First-principles data

crystal	symmetry	system	functional	computed direct band gap [eV]	lab value
zinc-blende GaP	-	-	GW (G0W0 from PBE)	2.792	smallest direct gap 2.9 eV (300 K)
zinc-blende ZnS	F-43m, cubic	-3% biaxial strain in the (001) plane	HSE	3.507	ZnS (sphalerite, F-43m): band gap 3.8 eV (p-type)
ordered Al0.5Sc0.25In0.25N	P4mm, tetragonal	-	HSEsol	1.839	-
Ga3P2As	I-4m2	-	HSE06@PBE	2.173	-
PtK2Br4	P4/mmm, tetragonal	-2% biaxial strain in the (001) plane	GGA-PBEsol	1.427	-
BN	P-6m2, hexagonal	-3% biaxial strain in the (0001) plane	TASK	6.312	BN (hexagonal (h-BN), P63/mmc): smallest direct gap 6.45 eV (film, doped, 300 K, photocurrent excitation spectroscopy)
YNaSe2	R-3m, rhombohedral	-2.4% biaxial strain in the (0001) plane	GW (G0W0 from PBEsol)	3.757	-
InAl2As3	P3m1	-	GW (G0W0 from PBE)	1.344	-
AlSb	F-43m	+0.5% biaxial strain in the (001) plane	PBE+D3	1.507	unstrained AlSb (F-43m): smallest direct gap 2.21 eV (298 K)
3C-SiC	F-43m	at 3 GPa	GGA-PBE	4.556	SiC (cubic, F-43m) at ambient pressure: smallest direct gap 6.0 eV (300 K)
tetragonal TiPbO3	-	+1.6% biaxial strain in the (001) plane	GW (G0W0 from PBE)	3.709	-
MgCdTe2	P3m1	-	HSE06@PBE	2.111	-
BaSiF6	R-3m, rhombohedral	-	B3LYP	10.31	-
Al2InN3	P3m1, trigonal	-	PBEsol0	3.028	-
GaIn2P3	I-4m2, tetragonal	on the lattice of In2AlP3	GGA-PBEsol	0.759	-
antifluorite Li2Se	-	-1.6% uniaxial strain along [001]	HSE06@PBE	4.418	-
B2NP	P3m1	+1.5% biaxial strain in the (0001) plane, other dimensions held	DFT-LDA	1.047	-
PtNa2H4	I4/mmm, tetragonal	+2% biaxial strain in the (001) plane, other dimensions held	r²SCAN	2.626	-
LaRbSe2	R-3m, rhombohedral	-	HSEsol	3.327	-
antifluorite Na2S	Fm-3m, cubic	+1% biaxial strain in the (001) plane	HSE06@PBE	3.425	-
ZnK4P2	R-3m, rhombohedral	-	GGA-PBEsol	1.067	-
GaBAs2	P-4m2, tetragonal	-	HSE	1.364	-
wurtzite ZnSe	P63mc	-	GGA-PBEsol	1.275	band gap 2.8 eV (wurtzite)
LuBi2O4Cl	P4/mmm	-	r²SCAN	2.043	-
zinc-blende GaSb	F-43m, cubic	+3% uniaxial strain along [001], other dimensions held	r2SCAN+rVV10	0.187	unstrained GaSb (cubic, F-43m): band gap 0.72 eV (300 K)
ilmenite-type MgGeO3	R-3, rhombohedral	at 8 GPa	BLYP	4.426	MgGeO3 (Pbca) at ambient pressure: optical gap 5.68 eV (polycrystal, 295 K, diffuse reflectance)
InB2N2P	P3m1, trigonal	-	r2SCAN0	2.089	-
PdK2Br4	P4/mmm, tetragonal	-	PBE0@PBE	3.301	optical gap 1.82 eV (single crystal, 8 K, optical absorption)
NaI	Fm-3m	-	GGA-PBE	3.565	band gap 5.86 eV
alpha-GaN	-	+1.6% biaxial strain in the (11-20) plane, other dimensions held	r²SCAN	2.043	unstrained GaN (wurtzite, P63mc): band gap 3.42 eV (300 K)
Al2GaN3	Immm	on the lattice of Sc2GaN3	r²SCAN	1.958	Al2GaN3 (alloy, P63mc): band gap 4.87 eV (film, optical transmittance and reflectance)
marcasite FeS2	-	-	GGA-PBEsol	1.232	-